Simulation summary

| formula | space group | method | remark | highest zone-center phonon [cm⁻¹] | observed |
|---|---|---|---|---|---|
| HoPO4 | I41/amd | rVV10 | without LO-TO splitting | 995 | highest zone-centre phonon = 1055 cm⁻¹ (295 K, micro-Raman) |
| strontium bismuth niobium oxide (SrBi2Nb2O9) | Cmc2_1, orthorhombic | DFT (PBE) | without LO-TO splitting | 843 | - |
| cubic plumbous fluoride | - | PET-MAD, harmonic, on a structure that the potential relaxed and DFT didn't | without LO-TO splitting | 253 | highest zone-centre phonon = 257 cm⁻¹ (300 K, Raman scattering) |
| matlockite-type bismuth(III) oxyiodide | - | r²SCAN0 | without LO-TO splitting | 477 | - |
| cubic zinc monosulfide | - | B3LYP | without LO-TO splitting | 255 | highest zone-centre phonon = 277.5 cm⁻¹ (16 K, Raman scattering) |
| layered LiCoO2 | R-3m | r²SCAN0 | without LO-TO splitting | 656 | highest zone-centre phonon = 595 cm⁻¹ (rhombohedral layered, Raman spectroscopy) |
| rock-salt BaSe | Fm-3m | SCAN | without LO-TO splitting | 107 | highest zone-centre phonon = 100 cm⁻¹ (infrared reflection TO mode) |
| rock-salt baria | - | SCAN | without LO-TO splitting | 102 | highest zone-centre phonon = 146 cm⁻¹ (infrared TO mode) |